Simulation summary

crystal, symmetry, system, expt., method, volume [Å³ per atom]
Cs3CoO4, "I-42m, #121", -, -, r2SCAN+U, 23.4
RbGe2Br5, "Ama2, #40", -, -, r2SCAN+rVV10, 31.7
Rb2LiScF6, Fm-3m, -, -, PBE, 15.2
TiNF, "I4_1md, #109", -, -, HSE06, 12.4
Rb5TlO4, "Pmmn, #59", -, -, r2SCAN, 24.6
ZnBeS2, "R3m, #160", -, -, r2SCAN+rVV10, 16.9
CuPN2, "P4_1, #76", treated as non-magnetic, -, PBE, 11.2
MgFe2P2, "I4/mmm, #139", -, -, PBE, 13.0
LaScSe3, "Cmcm, #63", -, -, r2SCAN, 25.3
NaSrFeIrO6, "P2_1, #4", -, -, r2SCAN+U, 11.7
GdYbLuO4, "Pmc2_1, #26", -, -, r2SCAN, 13.8
BaFe2O4, "Cc, #9", -, BaFe2O4 (Cmc21): volume 15.47 Å³/atom (diffraction), r2SCAN+U, 17.0